Calculations on KGdSeS [P2/m] with DFT (r2SCAN) yield a total magnetic moment per atom of 1.75 μB per atom. Calculations on Co₃Ni [P6̄m2] with DFT-PBEsol yield a total magnetic moment per atom of 1.39 μB per atom. With hybrid DFT (HSE06), we obtain for Gd₂Rh₃Al [R3̄m] (at 5 GPa) a total magnetic moment per atom of 2.37 μB per atom. With DFT (LDA), we obtain for KMnF3 [I4/mcm] (remark: not the ground state) a total magnetic moment per atom of 1.00 μB per atom. With DFT-PBEsol, we obtain for CoPd7 [Fm-3m] a total magnetic moment per atom of 0.52 μB per atom. With DFT (r2SCAN), we obtain for Fe₂Pb [P3̄m1] a total magnetic moment per atom of 1.81 μB per atom. With DFT-PBEsol, we obtain for CrFeRhGe [F4̄3m] a total magnetic moment per atom of 0.75 μB per atom. In the lab, CrFeRhGe (alloy, Fm-3m) shows a saturation moment per atom of 0.725 μB (3 K, saturation magnetisation from M-H curve). Calculations on Ta4V2FeRu [P4/mmm] with DFT-PBEsol yield a total magnetic moment per atom of 0.03 μB per atom.